Q: What does PBEsol give for a dilute Rh impurity in Ti₅Al₂C₃ MAX phase?
A: The heat of solution of Rh on Al's site is -0.16 eV, the heat of solution of Rh on Al's site at saturation is 1.46 eV and the change of volume by one atom of Rh on Al's site is -3.4 Å³.

Task: estimate the HSE06 result for chalcopyrite CuBSe2 (space group I-42d).
Answer: complexity factor of the holes in HSE06 1.0, hole mass in HSE06, in the lightest direction 0.39 mₑ, hole mass in HSE06, in the heaviest direction 0.65 mₑ, least vertical distance from the holes' band to the next, near its edge, in HSE06 0.25 eV, assured complexity factor of the holes in HSE06 1.0 and assured density-of-states mass of the holes in HSE06 0.52 mₑ

Task: estimate the r2SCAN result for the (001) K2NiF4-type Ca₂SiO₄ surface.
Answer: semilocal ionisation energy 4.08 eV and semilocal electron affinity -0.85 eV

Task: estimate the r2SCAN result for a H interstitial in UNiGa (space group P6̄2m).
Answer: binding energy of one added H atom -0.13 eV, volume that one added H atom takes up 3.2 Å³ and change of the cell's net moment with one H atom added 0.04 μB

Task: estimate the r2SCAN result for FePd₂Cu (space group P4/mmm).
Answer: formation energy -0.13 eV/atom

Q: What does r2SCAN give for Hf₂MoAl₃ (space group R3̄m)?
A: The density is 8.50 g/cm³, the energy above competing phases is -7 meV/atom, the cohesive energy is 5.34 eV/atom and the states at Fermi level is 0.61 per eV per atom.

Task: estimate the HSE06 result for Ti₂Si₂O₇ (space group C2/m).
Answer: calculated band gap 3.17 eV

Q: What does HSE06 give for Sm₂(SeO₃)₃ (space group P1̄) (remark: 4f levels left out)?
A: The calculated band gap is 5.30 eV.

In the lab, InSe (P63/mmc) shows a band gap of 1.34 eV (as the energy of the lowest free exciton, at 17 K, by optical absorption, on a single crystal).
Task: estimate the HSE06 result for β-InSe (space group P63/mmc).
Answer: calculated least direct gap 1.20 eV

Task: estimate the r2SCAN result for the (010) CaZn surface (space group Cmcm) (remark: on (010), C next to Ca, H to Ca and Zn).
Answer: barrier to splitting adsorbed CH4 in r2SCAN 1.25 eV, barrier to splitting gaseous CH4 in r2SCAN 1.17 eV, energy of CH4's fragments side by side in r2SCAN 0.02 eV and transition-state energy for splitting CH4 in r2SCAN 1.17 eV

Task: estimate the r2SCAN result for Hf₃Ni₄As₄ (space group Immm).
Answer: bulk modulus 164 GPa

Q: What does r2SCANh give for Hg8Zn7NiO16 (space group C2/m) (remark: the magnetic order is undecided)?
A: The magnetic moment is 0.06 μB/atom.

Task: estimate the r2SCAN result for the (010) Nb₃B₃C surface (space group Cmcm) (remark: on the Nb side of (010), with the saddle 0.75 eV below the gas).
Answer: barrier to splitting gaseous H2O in r2SCAN 0.00 eV

Task: estimate the r2SCAN result for Tl₃TaSe₄ (space group I4̄3m).
Answer: magnetic moment 0.00 μB/atom

Task: estimate the r2SCAN result for RuW₂₃N₄₈ (space group C222).
Answer: magnetic moment 0.00 μB/atom

Q: What does r2SCAN give for Fe₃Ni₁₃ (space group P6̄m2)?
A: The formation energy is -0.08 eV/atom.